Within DFT-PBE, W10RuNi4 (P42/mnm) is found to have a unit-cell edge length a of 9.380 Å and a c lattice constant of 4.954 Å.

Within DFT-PBE, tetragonal Ba2 Bi1 Nb1 O6 (P4/mmm, #123) is found to have an average volume per atom of 16.2 Å^3/atom.

monoclinic titanium orthosilicate (P2, #3) (-2.4% axial strain in the [010] direction) was studied in DFT-PBEsol, where its computed min. direct gap equals 3.683 eV.

tetragonal ordered Sc$_{0.5}$In$_{0.5}$N (P4/nmm, #129) was studied in WC, where its CBM effective mass equals 0.31 m0.

Within DFT (LDA), δ-bismuth trioxide (Pn$\bar{3}$m, #224) (remark: doubtful) is found to have a density of states N(E) averaged over approximately E$_F$ ± 0.2 eV of 0.380 states/eV per atom.

Within DFT-PBE, orthorhombic As2 In1 N4 Y1 (Pmm2, #25) (at the lattice parameters of InYAl$_2$N$_4$) is found to have a mean nearest-neighbor separation of 2.027 Å and an avg. NN distance at the As site (3 neighbors) of 2.006 Å.

hexagonal Cr1 N3 Ta2 (P$\bar{6}$, #174) was studied in DFT-PBEsol, where its density of states N(E) averaged over approximately E$_F$ ± 0.2 eV equals 0.363 states/eV per atom, its spin polarization near the Fermi level equals 69.58 % and its max. atomic spin moment m$_s$ equals 1.300 μB.

cubic SrRuO3 (Pm-3m) was studied in DFT-PBE, where its density of states N(E) averaged over approximately E$_F$ ± 0.2 eV equals 0.467 states/eV per atom, its spin polarization near the Fermi level equals 0.26 % and its max. atomic spin moment m$_s$ equals 1.206 μB. Experimentally, SrRuO3 (Pnma) has an ordered moment of 1.4 μB (for Ru, neutron powder diffraction).

Within DFT-PBE, RuSi (P63/mmc) (started as NiAs type) is found to have a density of states N(E) averaged over approximately E$_F$ ± 0.2 eV of 0.546 states/eV per atom.

Within DFT-PBE, monoclinic Ge2 Si1 Zr1 (Cm, #8) is found to have a density of states N(E) averaged over approximately E$_F$ ± 0.4 eV of 0.466 states/eV per atom.

Within DFT-PBEsol, Na2CaSe2 (Ibam) is found to have a lowest zone-center optical phonon frequency (negative if imaginary) of -77.44 cm-1, a mean electronic dielectric constant ε$_∞$ of 4.155 and a n$_∞$ (orientational average) of 2.038.

Within SevenNet-0 (machine-learned potential), LuGa2AlO6 (R3) is found to have an average volume per atom of 10.5 Å^3/atom.

tetragonal Al1 Hf2 Nb1 O8 (I$\bar{4}$, #82) was studied in PET-OMat-S (machine-learned potential) (remark: doubtful: the cell is unstable against strain in DFT), where its elastic modulus C$_{11}$ equals 389.4 GPa, its elastic modulus C$_{12}$ equals 179.8 GPa, its elastic modulus C$_{13}$ equals 110.5 GPa, its elastic modulus C$_{33}$ equals 309.9 GPa and its elastic modulus C$_{44}$ equals -74.51 GPa.

Sn2GeAs4 (P21/m) was studied in DFT-PBEsol, where its computed band-gap energy equals 0.00 eV.

Within DFT-PBEsol, Sr2HfNbO6 (P4/mmm) (at 5 GPa) is found to have a density of states N(E) averaged over approximately E$_F$ ± 0.2 eV of 0.218 states/eV per atom.

Within PBE+U, cubic Gd3 Ru4 Sc8 (Fm$\bar{3}$m, #225) is found to have a magnetic moment of 1.49 μ_B/atom.

Within PET-MAD-S 1.6+D3(BJ) (machine-learned potential), monoclinic ordered CoGe$_{0.5}$Si$_{0.5}$ (P2$_1$, #4) (+1.2% axial strain in the [001] direction) (remark: without LO-TO splitting) is found to have a top zone-centre optical mode of 430 cm-1.

rhombohedral Li2 Mn1 Nb3 O8 (R3m, #160) was studied in DFT-r2SCAN, where its magnetic moment equals 0.14 μ_B/atom.

Within DFT-PBEsol, ferroelectric LN (R3c, #161) (under 3 GPa) is found to have an average volume per atom of 10.3 Å^3/atom. Measurements on LiNbO3 (R3c) at ambient pressure find a volume of 10.63 Å³/atom (293 K, diffraction).

rhombohedral Bi2 Ga1 O6 Sc1 (R3, #146) (-1.5% axial strain in the [0001] direction) was studied in B3LYP, where its computed min. direct gap equals 4.770 eV.

Within r2SCAN+D3(BJ), tetragonal C1 Ge3 (P$\bar{4}$m2, #115) (remark: doubtful: it includes the strain energy of another functional's geometry) is found to have a ΔH$_f$ of 0.52 eV atom⁻¹.

Within PBE+D3(BJ), trigonal Hf3 S1 Se5 (P3m1, #156) is found to have an elastic modulus C$_{33}$ of 46.16 GPa, an elastic modulus C$_{44}$ of 13.74 GPa and a ν$_{VRH}$ of 0.208.

tetragonal ordered Mg$_{0.75}$Zn$_{0.25}$O (P4/mmm, #123) was studied in PBE+D3(BJ), where its Hill shear modulus equals 115.4 GPa, its Young's modulus (Voigt–Reuss–Hill average) equals 279.4 GPa and its ΔE (vs. Pm$\bar{3}$m phase) equals 1.35 meV/atom.

Pd2NCl (P-4m2) was studied in DFT-PBEsol, where its bulk modulus B equals 124 GPa.